Cd4PS2Cl [I-4]; r2SCAN+rVV10; magnetic moment per atom 0.00 μ_B/atom
tetragonal Sn4Au4Th3(100) slab [I-42m]; DFT-r2SCAN; E_surf 0.92 J/m²
L10 CuAu [P4/mmm]; DFT-r2SCAN; magnetic moment per atom 0.00 μ_B/atom
monoclinic Al2GaScCa4O10(10-1) slab [P21/c]; DFT-PBEsol; E_surf 1.38 J/m²
Mg5TeSe3S [P3m1]; DD-r2SCANH with spin-orbit coupling; computed band gap E_g 1.15 eV
tetragonal MoVO5 [P4/n]; r2SCAN+U; maximum atomic magnetic moment μ_max 0.66 μ_B; magnetization 0.00 T; E(lowest non-FM order) − E(FM) -12.9 meV per magnetic atom [observed: ordered moment 0.41 μB (for V, 2 K, neutron powder diffraction)]
monoclinic Gd2O6S [C2/c]; DFT-r2SCAN; maximum atomic magnetic moment μ_max 6.86 μ_B; magnetization 0.00 T; E(lowest non-FM order) − E(FM) -5 meV per magnetic atom
rhombohedral Sn4SbTe2(0001) slab [R-3m]; DFT-r2SCAN; electron work function 5.10 eV
monoclinic VO2F [Cc]; DFT-r2SCAN; formation energy per atom -2.64 eV/atom
trigonal Cu4Te(0001) slab [P-3]; DFT-r2SCAN; E_surf 0.06 J/m²
tetragonal Sn14Ni16Zr15Sb2 [I-42m]; DFT-r2SCAN; volume per atom 19.4 Å³/atom
trigonal SnTi2O6 [P-31m]; DFT-PBEsol; magnetic moment per atom 0.00 μ_B/atom